Calculated properties

compound  space group  system  measured  theory  calculated band gap [eV]
ordered Mg0.5Zn0.5O  P3m1, trigonal  (0001)-plane biaxial strain: -1%  Mg0.5Zn0.5O (alloy, P63mc): band gap = 4.5 eV (film)  HSE06@PBE  3.6
Cu3VSe4  I-43m  -  -  DFT-r2SCAN  0.0
LaRbS2  R-3m, rhombohedral  -  LaRbS2 (R-3m): band gap = 3.84 eV (doped, band edge in photoluminescence excitation)  DFT-HSE06  3.5
zinc-blende ZnS  -  -  band gap = 3.8 eV (cubic, single crystal)  PBE+D3(BJ)  2.2
LiBO2  I-42d, tetragonal  +1.5% equibiaxial strain in (001), other strain components zero  unstrained LiBO2 (P21/c): optical gap = 7.56 eV (vacuum-UV transmission cutoff)  mBJ  10.2
Mo3Ge  Pm-3n  on the lattice of V3Ge  unstrained Mo3Ge (A15, Pm-3n): band gap = 0 eV (a metal, no gap)  DFT-PBEsol  0.0
ordered Ge0.75Si0.25  P3m1, trigonal  (0001)-plane biaxial strain: -4.5%  -  PBEsol0  0.9
FeNbSb  F-43m, cubic  -  band gap = 0.51 eV (at an unstated temperature, from high-temperature transport measurements)  DFT (LDA)  0.5
MoBeO4  F-43m, cubic  -  -  HSE06@PBE  5.8
cubic SrF2  -  (110)-plane biaxial strain: -0.75%  -  GW (G0W0@PBEsol)  10.3
HfPtSi  F-43m  -  -  GW (G0W0@PBE)  1.7
zinc-blende BeSe  F-43m  -1.5% biaxial strain in the (001) plane  unstrained BeSe (adamantine, F-43m): band gap = 4.3 eV (300 K)  HSE06@PBE  3.3
wurtzite BP  P63mc  +1% uniaxial strain along [0001]  unstrained BP (F-43m): band gap = 2.0 eV (300 K)  GW (G0W0@PBE)  1.7
antifluorite Li2Se  -  at a pressure of 3 GPa  -  PBE+D3  3.3
antifluorite K2S  -  uniaxial strain ∥ [111]: +3%, transverse dimensions constant  -  GW (G0W0@LDA)  4.0
ZnMg2O3  I4/mmm, tetragonal  (001)-plane biaxial strain: +0.75%  -  HSE06@PBE  4.3